Formula; Space group; Case; Functional; Remark; Result; observed
ZrTiN2O; Cm; -; CHGNet 0.3.0 (machine-learned potential); -; V/N 11.3 Å³/atom; -
CaTiO2Se; P4/mmm; -; PBE; -; incompressibility 106 GPa; -
ordered W0.25Mo0.75Se0.25Te1.75; Pm; -; LDA; doubtful: it includes the strain energy of another functional's geometry; heat of formation -0.26 eV atom⁻¹; -
CdZn2Se3; P3m1; +1% [11-20] uniaxial strain; PBE; -; CBM effective mass 0.08 m₀; -
GeO2; Pa-3; at 8 GPa; PBE; -; theoretical band gap 1.13 eV; GeO2 (rutile, P42/mnm) at ambient pressure: band gap = 4.68 eV
ordered Sn0.125Ge0.125Si0.75; P-42m; at 1 GPa; GW (G0W0@PBE); -; theoretical min. direct gap 0.534 eV; -
InGa2P3; P3m1; -; r²SCAN; -; "C33 174.1 GPa; C44 41.99 GPa; ν_VRH 0.253; estimated Vickers hardness (empirical correlation) 7.225 GPa; polycrystalline P-wave velocity 5.757 km/s; speed of sound (shear waves, polycrystal) 3.310 km/s"; -
ordered PbTi0.5Zr0.5O3; I4mm; -; PBEsol; -; heat of formation -2.49 eV atom⁻¹; -
Ag2Cu3; R-3m; -; MACE-MPA-0 (machine-learned potential); -; heat of formation 0.10 eV atom⁻¹; -
rutile-type CoF2; -; -; PBEsol; -; wavenumber of the lowest-lying optical phonon at the Brillouin zone centre (negative if imaginary) 76.28 1/cm; -
SnSi3O8; C2; -; rigid-ion Morse (force field); without LO-TO splitting; highest Γ-point phonon frequency 1057 1/cm; -
YScGaN3; P3m1; at the lattice parameters of YScInN3; LDA; -; CBM effective mass 0.40 m₀; -
Cu2InScO4; P-3m1; -; SevenNet-l3i5 (machine-learned potential); without LO-TO splitting; highest Γ-point phonon frequency 715 1/cm; -
ZrVSi2; P21/m; -; PBEsol; -; V/N 15.2 Å³/atom; -
hexagonal GaS; -; [1-100] axis strained by +1.5%, remaining dimensions unchanged; HSE06@PBE; -; theoretical min. direct gap 2.381 eV; unstrained GaS (P63/mmc): smallest direct gap = 2.92 eV (modulated reflectance at room temperature)
YSc2InN4; I-4m2; (001) plane strained biaxially by +2%; PBE; -; (001) out-of-plane strain -1.336 %; -